formula	symmetry	case	method	remark	V/N [Å³/atom]	experiment
zinc germanium nitride	R-3m	+2.4% (0001) biaxial strain	PBE	-	10	unstrained ZnGeN2 (Pna21): volume = 11.40 Å³/atom (diffraction)
rock salt scandium arsenide	Fm-3m	-	PET-OMat-S (machine-learned potential)	-	21	volume = 20.39 Å³/atom (diffraction)
SiSn	Imm2	-	PBEsol	-	28	-
TiWN	P3m1	-	RPBE	-	12	-
cristobalite-type boron phosphate	-	-	PET-OMAD-S+D3(BJ) (machine-learned potential)	-	10	volume = 10.38 Å³/atom (diffraction)
cubic magnesium stannide	-	+1% (001) biaxial strain	PET-OMat-S (machine-learned potential)	-	27	unstrained Mg2Sn (Fm-3m): volume = 25.80 Å³/atom (diffraction)
hcp Zn	P63/mmc	-	PBEsol	doubtful	14	volume = 15.21 Å³/atom (diffraction)
hexagonal close-packed ruthenium	-	-	PET-OMAD-S (machine-learned potential)	-	13	volume = 13.55 Å³/atom (diffraction)
NaPCO	R3m	-	PBE	doubtful: it relaxed to a cell whose proportions differ from the given one's by over 8%	23	-
SnSiO₃	R-3	-	PBEsol	-	13	-
PbSiGe₂	P-4m2	-	PBEsol	-	26	-
HgBe2P2	P-3m1	-	r2SCAN	-	16	-
half-Heusler TiNiGe	F-43m	at 12 GPa	AM05	-	14	-
GaBAsSb	R3m	+2.4% biaxial strain in the (0001) plane	MACE-MPA-0 (machine-learned potential)	-	22	-
xenotime-type lutetium arsenate	-	-	PET-OMAD-S (machine-learned potential)	-	13	volume = 12.53 Å³/atom (diffraction)
rock salt lithium bromide	-	-	PBE	-	21	volume = 20.81 Å³/atom (diffraction)
rock-salt CaO	Fm-3m	+1.5% uniaxial strain along [001]	PBEsol	-	14	unstrained CaO (Fm-3m): volume = 13.97 Å³/atom (293 K, diffraction)
Hf₂TiC₃	P-3m1	-	PBEsol	-	11	-
alpha-magnesium	-	at 8 GPa	r2SCAN	-	19	Mg (P63/mmc) at ambient pressure: volume = 23.79 Å³/atom (diffraction)
B1 strontium sulfide	-	-	PBEsol	-	27	volume = 27.27 Å³/atom (diffraction)
fcc copper	-	-	PBE	-	12	volume = 11.49 Å³/atom (180 K, diffraction)
TiNbH₄	P4/mmm	-	PET-OMAD-S (machine-learned potential)	-	7	-
Ta	Im-3m	+1.5% biaxial strain in the (001) plane	optB88-vdW	-	18	unstrained Ta (Im-3m): volume = 18.01 Å³/atom (diffraction)
wurtzite indium nitride	P6₃mc	+2.4% uniaxial strain parallel to [11-20]	PBEsol	-	16	unstrained InN (P63mc): volume = 15.39 Å³/atom (diffraction)